Simulation summary

At the DFT (PBEsol) level, an ultrathin sheet of Ga1 In3 S1 Se3 (remark: doubtful) shows a VBM depth below vacuum of 5.93 eV.

At the DFT (r2SCAN) level, MgCd2SnO4 (P3m1) shows an electronic DOS in a window of about ±0.2 eV centered on the Fermi energy of 0.064 states/eV per atom.

At the DFT (PBEsol) level, rhombohedral Al1 Ga2 Gd1 O6 (R3) (lattice parameters set to InGa2AlO6 values) shows an effective mass of electrons of 0.37 mₑ.

According to SevenNet-0 (machine-learned potential), monoclinic Hf2 La1 O7 Sc1 (C2) (C2-type order, 100% pairs of dissimilar atoms) has a cell volume per atom of 16.2 Å³ per atom.

At the PET-MAD-S 1.6 (machine-learned potential) level, rhombohedral Ni2 Si1 Te1 Y2 (R3m) (ε_biax = -3% in the (0001) plane, all other strains zero) shows a ΔE vs. the undeformed cell of 24.91 meV/atom and a mean biaxial stress (tension positive) of -7.191 GPa.

According to DFT (PBE), rhombohedral Mg4 O7 Zn3 (R-3m) (+2.4% equibiaxial strain in (0001)) has an effective mass of electrons of 0.31 mₑ.

According to PET-MAD-S 1.6 (machine-learned potential), InGaP2 (P3m1) (-2.4% biaxial strain in the (0001) plane) (remark: without LO-TO splitting) has a highest-frequency Γ mode without LO–TO splitting of 364 cm-1. When unstrained InGaP2 (alloy, F-43m) is measured, the highest zone-centre phonon is 372 cm⁻¹ (infrared transmission).

According to MACE-MPA-0 (machine-learned potential), tetragonal S10 Sb1 Ta3 (P4mm) has a formation energy from the elements of -0.31 eV per atom.

At the PW91 level, rhombohedral Mo1 Nb1 Se6 V2 (R3) (remark: doubtful) shows a net spin moment of 0.19 μ_B/atom.

According to PBE+D3(BJ), trigonal Mo2 S5 Se3 W2 (P3m1) (+1.5% equibiaxial strain in (0001)) has a ΔE vs. the undeformed cell of 6.378 meV/atom and a mean biaxial stress (tension positive) of 3.793 GPa.

According to HSEsol, Bi2VSbO8 (I-4) has a calculated energy band gap of 3.50 eV.

According to DFT (LDA), rhombohedral ordered Sn0.2Si0.8C (R3m) (-1.5% uniaxial strain parallel to [11-20]) has a cell volume per atom of 11.0 Å³ per atom.

At the DFT (PBE) level, tetragonal Co2 Cu7 Fe3 (P-4m2) shows an electronic DOS in a window of about ±0.4 eV centered on the Fermi energy of 0.878 states/eV per atom, a spin polarization near EF of -62.76 % and a maximum site-projected spin moment of 2.640 μ_B.

At the SevenNet-0 (machine-learned potential) level, tetragonal Co1 Fe2 Pt1 (I4/mmm) shows an elastic stiffness coefficient c44 of 65.49 GPa and a νH of 0.407.

According to RPBE, rhombohedral C2 Ta1 Ti1 (R-3m) has an electronic DOS in a window of about ±0.2 eV centered on the Fermi energy of 0.294 states/eV per atom and an average Fermi velocity of 6.855 10⁵ m/s.

At the MACE-MPA-0 (machine-learned potential) level, trigonal Al1 As3 Ga2 (P3m1) shows a lowest optical phonon frequency at Γ (imaginary shown as negative) of 55.43 cm-1.